Simulation summary

Calculations on TiSnS3Te (P3m1) (+1% biaxial strain in the (0001) plane, other dimensions held) with PBE+D3(BJ) (remark: doubtful) yield an electronic DOS in a window of about ±0.2 eV centered on the Fermi energy of 0.178 states/eV per atom. Experiment gives NiSi (Pnma) a volume of 12.15 Å³/atom (diffraction). With PBEsol, we obtain for B20 nickel monosilicide (P2_13) an atomic volume of 11.1 Å³ per atom. With revTPSS, we obtain for PdPt3Si4 (I4mm) an electronic DOS in a window of about ±0.2 eV centered on the Fermi energy of 0.161 states/eV per atom. Calculations on WTa3S7Se (P3m1) with LDA (remark: doubtful) yield an electronic DOS in a window of about ±0.4 eV centered on the Fermi energy of 0.489 states/eV per atom. Calculations on GeSi3 (P-4m2) (+2.4% biaxial strain parallel to (100)) with GW (G0W0 from PBE) (remark: doubtful: the step to a band edge, which was taken from another method's bands, may not hold here) yield a calculated bandgap energy of 0.61 eV. Calculations on GeSc2Se2Te2 (R3m) with rVV10 (remark: without LO-TO splitting) yield a maximum zone-center phonon frequency (no LO-TO splitting) of 248 cm⁻¹. In experiments on GaN (P63mc), the electronic permittivity is 5.5 and the refractive index is 2.33 (wurtzite, visible range). Calculations on wurtzite gallium mononitride with PBEsol yield an orientationally averaged electronic relative permittivity εr,∞ of 6.077 and a polarization-averaged long-wavelength refractive index of 2.465. Calculations on InGaN2 (P-4m2) (uniaxially strained by +3% along [110], zero transverse strain) with PBE+D4 yield an E_strain of 7.246 meV atom⁻¹ and a stress along the uniaxial loading direction (positive for tension) of 5.947 GPa. Calculations on PtCoSi (F-43m) with PET-OMat-S (machine-learned potential) yield a polycrystalline longitudinal sound velocity of 5.004 km/s, a transverse elastic wave velocity in the polycrystal of 2.414 km/s and a θD from the mean sound velocity of 335.6 K. Measurements on Bi2O3 (Pccn) find a volume of 17.62 Å³/atom (293 K, diffraction). Calculations on ε-bismuth trioxide with PBE+D3 yield an atomic volume of 18.6 Å³ per atom. Calculations on CaSnO2 (P4mm) with rev-vdW-DF2 (remark: doubtful: the cell is unstable against strain in DFT) yield an elastic stiffness coefficient c11 of 70.76 GPa, an elastic stiffness coefficient c12 of 76.57 GPa, an elastic stiffness coefficient c13 of 21.76 GPa, an elastic stiffness coefficient c33 of 23.58 GPa and an elastic stiffness coefficient c44 of 5.83 GPa. With PBE, we obtain for KO4Cl (F-43m) a lowest ω_opt(Γ) (< 0 if imaginary) of -85.25 cm⁻¹. Calculations on TlPbI2Br (Pmmm) with PBEsol yield an atomic volume of 40.9 Å³ per atom. With r²SCAN, we obtain for Nb3WO8 (P2/m) (+1% biaxial strain parallel to (001)) an electronic DOS in a window of about ±0.4 eV centered on the Fermi energy of 0.428 states/eV per atom, an E_strain of 2.090 meV atom⁻¹ and an average in-plane stress (σxx + σyy)/2 (tensile > 0) of 2.894 GPa. Calculations on AlIn3AsSb3 (R3m) with LDA yield a ΔHf of -0.12 eV per atom. Calculations on MnFe2PdNi8 (Pmmm) with WC yield a total magnetic moment per atom of 1.22 Bohr magnetons per atom. With PET-OMat-S (machine-learned potential), we obtain for Ti3Ni3SiGe2 (P-62m) a bulk modulus K of 158 GPa. With PBEsol, we obtain for a two-dimensional crystal of SnPtS4 an electron band mass of 0.50 m_0. With r²SCAN, we obtain for ZnGa2SiO6 (P4/mmm) (on the lattice of ZnIn2SiO6) an electronic DOS in a window of about ±0.2 eV centered on the Fermi energy of 0.347 states/eV per atom. With SevenNet-0 (machine-learned potential), we obtain for Hf2TiNb2N5 (Immm) an atomic volume of 11.1 Å³ per atom. With SevenNet-0 (machine-learned potential), we obtain for MgCd3Se2Te2 (P3m1) a GH of 10.55 GPa, a Young's modulus E in the Hill approximation of 28.94 GPa, an elastic stiffness coefficient c11 of 50.50 GPa, an elastic stiffness coefficient c12 of 31.61 GPa, an elastic stiffness coefficient c13 of 28.62 GPa and an elastic stiffness coefficient c33 of 59.31 GPa. With PBEsol, we obtain for ErNi4Ag (F-43m) (-0.5% biaxial strain parallel to (001)) (remark: doubtful) a total magnetic moment per atom of 0.60 Bohr magnetons per atom. Experiment gives unstrained AlN (wurtzite, P63mc) a band gap of 6.2 eV (300 K, direct). With mBJ, we obtain for wurtzite aluminium nitride (uniaxial strain ε = +1% along [0001]) a calculated direct band gap of 5.334 eV. With PBE, we obtain for BaMgTa2N4 (I-4m2) (remark: doubtful) a ΔHf of -0.39 eV per atom. With r²SCAN, we obtain for YRe2SiC (Cmcm) (uniaxial strain ε = +1% along [001]) a lattice parameter along the a axis of 3.925 angstrom, a unit-cell parameter b of 10.84 angstrom, a c-axis length of 7.329 angstrom, a ρ_calc of 10.68 g/cm^3, an average distance from each atom to its closest neighbor of 2.206 angstrom and a shortest center-to-vertex distance in the Si coordination polyhedron of 2.477 angstrom. Calculations on cubic SrVO3 (Pm-3m) (-1% biaxial strain in the (110) plane) with LDA (remark: doubtful) yield a spin polarization P close to the Fermi level of 7.30 % and a largest local spin magnetic moment μ_spin of 0.197 μ_B. As measured, La2O3 (P-3m1) has a band gap of 6.0 eV (approximate). Calculations on hexagonal lanthanum(III) oxide with GW (G0W0 from PBEsol) yield a calculated bandgap energy of 5.46 eV. Calculations on Eu2Rh3Ag7 (P2/m) with PBE+U yield a largest local spin magnetic moment μ_spin of 6.730 μ_B. With PET-OMat-S (machine-learned potential), we obtain for CdHF (F-43m) a lowest ω_opt(Γ) (< 0 if imaginary) of 206.3 cm⁻¹. With LDA, we obtain for RuFeSe4 (P2/m) a lowest ω_opt(Γ) (< 0 if imaginary) of 138.4 cm⁻¹. With MACE-MPA-0 (machine-learned potential), we obtain for Fe3NiB2 (Fmm2) a GH of 128.0 GPa, a Young's modulus E in the Hill approximation of 322.5 GPa, a Voigt-Reuss-Hill Poisson ratio ν_VRH of 0.260, a polycrystalline longitudinal sound velocity of 7.181 km/s, a transverse elastic wave velocity in the polycrystal of 4.090 km/s and a θD from the mean sound velocity of 651.5 K. With PBEsol, we obtain for PbPt2O3 (Cmmm) an atomic volume of 15.1 Å³ per atom.